Computed values

Task: estimate the MACE-MPA-0 (machine-learned potential) result for MoSnSe4 [No. 74].
Answer: formation energy per atom -0.33 eV atom⁻¹

Q: What does PET-OMAD-S (machine-learned potential) give for AgAl3 [No. 221]?
A: The formation energy per atom is 0.03 eV atom⁻¹.

Task: estimate the PBE+D3(BJ) result for nickel dioxide [No. 227].
Answer: formation energy per atom -0.68 eV atom⁻¹

Q: What does DFT (r2SCAN) give for Sb2AlAs3 [No. 156] (remark: doubtful: it includes the strain energy of another functional's geometry)?
A: The formation energy per atom is -0.05 eV atom⁻¹.

Task: estimate the DFT (PBE) result for Ni7Hg5B3 [Pmma].
Answer: formation energy per atom 0.09 eV atom⁻¹

Task: estimate the DFT (PBE) result for zinc-blende SiGe [F-43m].
Answer: formation energy per atom 0.02 eV atom⁻¹

Q: What does vdW-DF-C09 give for AlB5N6 [No. 6] (remark: doubtful: it relaxed to a cell whose proportions differ from the given one's by over 8%)?
A: The formation energy per atom is -1.36 eV atom⁻¹.

Q: What does TPSS give for MnP-type platinum monogermanide [No. 62] (remark: doubtful: it includes the strain energy of another functional's geometry)?
A: The formation energy per atom is -0.47 eV atom⁻¹.
Measurements on PtGe (Pnma) find a formation enthalpy of -91 kJ/mol (by direct synthesis calorimetry).

Task: estimate the DFT (r2SCAN) result for Ge2Si3C3Sn2 [R3m] (remark: doubtful: it includes the strain energy of another functional's geometry).
Answer: formation energy per atom 0.37 eV atom⁻¹

Task: estimate the DFT (PBEsol) result for ordered Ta0.5Nb0.5N [No. 44].
Answer: formation energy per atom -1.55 eV atom⁻¹

Task: estimate the SevenNet-0 (machine-learned potential) result for Zr3SiO8 [No. 25].
Answer: formation energy per atom -2.99 eV atom⁻¹

Q: What does PBEsol+D3(BJ) give for SrGa2 [P6/mmm]?
A: The formation energy per atom is -0.53 eV atom⁻¹.